Calculations on Ga3B3N5As (#156) (at 1 gigapascals) with DFT-LDA yield a calculated Eg of 0.0 eV.
Calculations on PbCdTe2 (#31) with LDA (VWN) yield a calculated Eg of 0.7 eV.
Calculations on InGaAl2O6 (#146) with GW (G0W0 from PBE) yield a calculated Eg of 5.0 eV.
Calculations on alpha-Si3N4 (#159) with HSE06@PBE yield a calculated Eg of 6.1 eV. Measurements on Si3N4 (P31c) find an optical gap of 5.6 eV (powder, diffuse reflectance edge).
Calculations on Al2PAs (#160) ((0001)-plane biaxial strain: +4.5%, cell clamped out of plane) with GW (G0W0 from PBE) yield a calculated Eg of 2.0 eV.
Calculations on cubic LaAlO3 with PBE0 yield a calculated Eg of 5.6 eV. When LaAlO3 (perovskite) is measured, the band gap is 5.6 eV (d-state bandgap).
With PW91, we obtain for CuS (#131) (+3% [110] uniaxial strain, lateral dimensions fixed) a calculated Eg of 0.0 eV.
With DFT (PBE), we obtain for Ni2CuSn (#156) ((0001) plane strained biaxially by -3%) a calculated Eg of 0.0 eV.